Simulation summary

| Compound | Space group | System | Method | Remark | Result | experiment |
|---|---|---|---|---|---|---|
| hexagonal close-packed Ir | - | biaxially strained by -1% in the (0001) plane | r2SCAN | - | density of states within about 0.2 eV of the Fermi level 1.118 states/eV per atom; energy relative to the unstrained cell 6.106 meV/atom; mean in-plane stress, positive in tension -6.790 GPa | - |
| Ge1 Ru4 Si3 | R3, #146 | biaxially strained by -3% in the (0001) plane | PBEsol | - | volume 12.7 Å³/atom | - |
| zincblende BAs | - | - | GW (G0W0@PBE) | - | calculated band gap 1.68 eV | band gap 1.82 eV (cubic (zinc blende), single crystal, 300 K, UV-visible absorption) |
| Mo3 Re1 S8 | Pmm2, #25 | biaxially strained by -1.6% in the (010) plane | r²SCAN+D3(BJ) | - | longest distance from Re to its first shell of neighbours 2.397 Å; strain normal to the (010) plane 0.835 % | - |
| Ge1 Sn2 Te3 | P-3m1, #164 | uniaxially strained by +2.4% along [1-100] | PBE | - | volume 31.0 Å³/atom | - |
| In2GaAs3 | P3m1 | - | PET-OMAD-S (machine-learned potential) | - | elastic constant C44 23.75 GPa; Poisson's ratio (Hill average) 0.287; Vickers hardness (empirical estimate) 4.145 GPa; longitudinal speed of sound in a polycrystal 4.094 km/s; transverse speed of sound in a polycrystal 2.237 km/s; elastic Debye temperature 249.3 K | - |
| Ba6 Mn1 O18 Ti5 | P3m1, #156 | - | PBE+U | - | energy of formation -3.36 eV/atom | - |
| Cl1 Cs2 P1 Sn1 | P-6m2, #187 | with the lattice vectors of Cs2TiPCl | r2SCAN | doubtful | density of states within about 0.2 eV of the Fermi level 0.406 states/eV per atom | - |
| ScAlO3 | R32 | - | PW91 | doubtful | hole mass (harmonic mean over directions) 1.764 m_e | - |
| Cu1 In1 Ni1 | P3m1, #156 | - | PBE | doubtful: it includes the strain energy of another functional's geometry | energy of formation 0.03 eV/atom | - |
| Cd1 Cl4 Zn1 | I-4, #82 | biaxially strained by -0.5% in the (100) plane | PBEsol | - | hole mass (harmonic mean over directions) 1.152 m_e | - |
| Cu6AlGe | Pmm2 | -1% biaxial strain in the (100) plane | PBEsol | - | lattice constant a 4.195 Å; lattice constant b 5.119 Å; lattice constant c 4.446 Å; density 8.365 g/cm³; mean distance to the nearest neighbour 2.544 Å; shortest distance from Cu to its first shell of neighbours 2.537 Å | - |